First-principles data

Within HSE, BaPdZn<sub>2</sub> in R-3m (+3.6% biaxial strain in the (0001) plane) is found to have an atomic volume of 26 Å^3/atom.
LuTaC<sub>2</sub> in R-3m was studied in r²SCAN+SOC, where its atomic volume equals 12 Å^3/atom.
iron disilicide (FeSi<sub>2</sub>) in P4/mmm (-2.4% biaxial strain in the (001) plane) was studied in r²SCAN, where its atomic volume equals 12 Å^3/atom. Experimentally, unstrained FeSi2 (P4/mmm) has a volume of 12.88 Å³/atom (diffraction).
B2 NiMn in Pm-3m was studied in HSE, where its atomic volume equals 13 Å^3/atom. Measurements on it find a volume of 13.23 Å³/atom (diffraction).
Rb2AuBr3Cl in Amm2 was studied in PET-MAD-S 1.6 (machine-learned potential), where its atomic volume equals 36 Å^3/atom.
antiperovskite Ca<sub>3</sub>SnO was studied in DFT-LDA, where its atomic volume equals 21 Å^3/atom. Experimentally, it has a volume of 22.59 Å³/atom (diffraction).
strontium scandate (SrSc<sub>2</sub>O<sub>4</sub>) in Fd-3m was studied in PET-MAD-S 1.6 (machine-learned potential), where its atomic volume equals 14 Å^3/atom.
Within PET-OMat-S (machine-learned potential), Nb<sub>2</sub>VCN<sub>2</sub> in Cm is found to have an atomic volume of 11 Å^3/atom.
Within GGA-PBEsol, Ga<sub>4</sub>AlSb<sub>3</sub>As<sub>2</sub> in Imm2 is found to have an atomic volume of 26 Å^3/atom.
Within r²SCAN+SOC, RbTaF<sub>3</sub> in Pm-3m is found to have an atomic volume of 16 Å^3/atom.
PdAlTe<sub>4</sub> in C2/m (-0.8% biaxial strain in the (001) plane) was studied in PET-OMAD-S (machine-learned potential), where its atomic volume equals 25 Å^3/atom.
FrRb<sub>2</sub>Ag<sub>3</sub>P<sub>2</sub> in R-3m was studied in B1WC, where its atomic volume equals 29 Å^3/atom.
Mg2ScPd3 in P4/mmm (+1.5% uniaxial strain along [110]) was studied in AM05, where its atomic volume equals 16 Å^3/atom.
Within SCAN+rVV10, Ta<sub>5</sub>Rh in P4/mmm (-1% biaxial strain in the (001) plane) is found to have an atomic volume of 17 Å^3/atom.
K<sub>3</sub>NaMoWO<sub>8</sub> in P3m1 (-0.5% uniaxial strain along [11-20]) was studied in HSE, where its atomic volume equals 18 Å^3/atom.
Y<sub>6</sub>MoO<sub>12</sub> in R-3 (-1.5% uniaxial strain along [11-20]) was studied in r²SCAN, where its atomic volume equals 13 Å^3/atom.
chalcopyrite cadmium germanium diarsenide in I-42d was studied in r²SCAN, where its atomic volume equals 25 Å^3/atom.
Within GGA-PBEsol, Sr<sub>5</sub>MgO<sub>6</sub> in C2/m (+3% biaxial strain in the (100) plane) is found to have an atomic volume of 16 Å^3/atom.
Within HSE, HfSn<sub>2</sub> in Cmcm is found to have an atomic volume of 23 Å^3/atom.
Within GGA-PBEsol, AgCa2GaTe4 in I-42m is found to have an atomic volume of 36 Å^3/atom.
Within EAM (force field), TaNi<sub>5</sub> in F-43m (-2.4% uniaxial strain along [111]) is found to have an atomic volume of 12 Å^3/atom.
Within PET-MAD-S 1.6 (machine-learned potential), HfNbP in P-62m is found to have an atomic volume of 17 Å^3/atom.
Ag<sub>2</sub>NiO<sub>2</sub> in R-3m was studied in HSE (remark: doubtful: it relaxed to a cell whose proportions differ from the given one's by over 8%), where its atomic volume equals 12 Å^3/atom. In the lab, it shows a volume of 11.82 Å³/atom (diffraction).
CuSnBiTe in R3m was studied in HSE12s, where its atomic volume equals 32 Å^3/atom.